Q: What does HSE06 give for Fe₃SiO (Cmcm, #63)?
A: The calculated band gap is 0.00 eV.

Q: What does r2SCAN give for 6H-ZnS (-3% [11-20] uniaxial strain)?
A: The volume is 19.3 Å³/atom.
When unstrained ZnS (16-layer polytype, P63mc) is measured, the volume is 19.78 Å³/atom (diffraction).

Task: estimate the r²SCAN+D3(BJ) result for C26H10N4 (P-1) (at 8 GPa).
Answer: longest distance from C to its first shell of neighbours 1.441 Å and change in volume -24.12 %

Q: What does PBEsol give for Na₂FeC₅N₆H₄O₃ (Pnnm, #58) (biaxial ε_∥ = -1%, (001) plane)?
A: The lattice constant a is 5.968 Å, the lattice constant b is 12.05 Å, the lattice constant c is 15.63 Å, the density is 1.762 g/cm³, the mean distance to the nearest neighbour is 1.256 Å and the shortest distance from Na to its first shell of neighbours is 2.454 Å.
In experiments on Na2FeC5N6H4O3 (Pnnm), a = 6.141, b = 11.845, c = 15.551 Å (100 K, diffraction, on the paper's own axes). In experiments on unstrained Na2FeC5N6H4O3 (Pnnm), the density is 1.72 g/cm³ (288 to 298 K).

Q: What does HSE06 give for Zr3As4 (I-43d) (-1.6% uniaxial strain along [001])?
A: The calculated band gap is 0.00 eV.

Task: estimate the PET-OMAD-S (machine-learned potential) result for Ir.
Answer: volume 14.0 Å³/atom
Experiment gives it a volume of 14.15 Å³/atom (diffraction).

Task: estimate the PBEsol result for SrZn₂Sb₂ (P-3m1, #164) (-1.2% [1-100] uniaxial strain).
Answer: volume 26.3 Å³/atom
In the lab, unstrained SrZn2Sb2 (P-3m1) shows a volume of 27.06 Å³/atom (diffraction).

Q: What does PET-OMat-S (machine-learned potential) give for Nb2Co3Ir (R-3m)?
A: The elastic constant C44 is 115.0 GPa, the Poisson's ratio (Hill average) is 0.295, the longitudinal speed of sound in a polycrystal is 5.758 km/s, the transverse speed of sound in a polycrystal is 3.104 km/s and the elastic Debye temperature is 432.4 K.

Q: What does PET-OMat-S (machine-learned potential) give for La₆InPb₂ (P-62m, #189)?
A: The lowest optical phonon at the zone centre (negative if imaginary) is 26.56 cm⁻¹.

Q: What does BEEF-vdW give for NbMnSe₅ (P2₁/m, #11) (remark: not the ground state)?
A: The net magnetic moment is 0.51 μB/atom.

Task: estimate the PET-OMat-S (machine-learned potential) result for SrRu₂Ga₅ (Immm, #71).
Answer: lowest optical phonon at the zone centre (negative if imaginary) 33.39 cm⁻¹

Q: What does PBEsol give for Ti₄CrMoNi₂ (P4/mmm, #123)?
A: The formation energy is -0.25 eV/atom.

Task: estimate the rev-vdW-DF2 result for Te₂O₂SeS (Pm, #6) (biaxial ε_∥ = -1%, (001) plane) (remark: doubtful: it relaxed to a cell whose proportions differ from the given one's by over 8%).
Answer: hole mass (harmonic mean over directions) 0.585 m_e, median energy of the optical transitions 3.318 eV, energy relative to the unstrained cell 1.149 meV/atom and mean in-plane stress, positive in tension -0.908 GPa

Task: estimate the PBEsol result for SrGa2P2 (P63/mmc) (remark: without LO-TO splitting).
Answer: highest zone-center phonon frequency 310 cm-1

Task: estimate the PBEsol result for SrPbW₂O₈ (I-4, #82).
Answer: calculated band gap 3.41 eV

Q: What does EAM (force field) give for TiTaFePt (F-43m, #216)?
A: The bulk modulus is 170 GPa.

Task: estimate the SevenNet-l3i5 (machine-learned potential) result for TiMoIrO₉ (P4mm, #99).
Answer: lowest optical phonon at the zone centre (negative if imaginary) -203.0 cm⁻¹

Q: What does HISS give for Zr₂W₂N₃ (C2/m, #12) (-1.6% [100] uniaxial strain)?
A: The calculated band gap is 0.00 eV.

Task: estimate the r2SCAN result for Sc₂PSb (P6₃/mmc, #194).
Answer: density 4.576 g/cm³, mean distance to the nearest neighbour 2.747 Å, lattice constant a 3.919 Å, lattice constant c 13.24 Å and mean distance from the Sb site to its 6 nearest neighbours 2.930 Å

Task: estimate the optB88-vdW result for NiPtO₄ (P-3m1, #164) (-3% [0001] uniaxial strain) (remark: doubtful: the gap is so narrow that the bands may be inverted).
Answer: hole mass (harmonic mean over directions) 2.502 m_e

Task: estimate the MS-PBEl result for MnPdP (Pmmn, #59) (AFM ↑↓↑↓).
Answer: largest spin moment on one atom 1.910 μB

Q: What does PET-OMat-S (machine-learned potential) give for Cd4SSe3 (Cmmm)?
A: The formation energy is -0.48 eV/atom.

Q: What does PET-OMat-S (machine-learned potential) give for YPdMn (Pmma) (remark: not the ground state; doubtful: it relaxed to a cell whose proportions differ from the given one's by over 8%; without LO-TO splitting)?
A: The highest zone-center phonon frequency is 241 cm-1.

Task: estimate the r2SCAN result for Nb₂RuIrO₈ (Imm2, #44) (biaxial ε_∥ = +1%, (001) plane).
Answer: lattice constant a 6.855 Å, lattice constant b 6.864 Å, lattice constant c 5.821 Å, density 7.361 g/cm³, mean distance to the nearest neighbour 1.977 Å and shortest distance from Nb to its first shell of neighbours 1.918 Å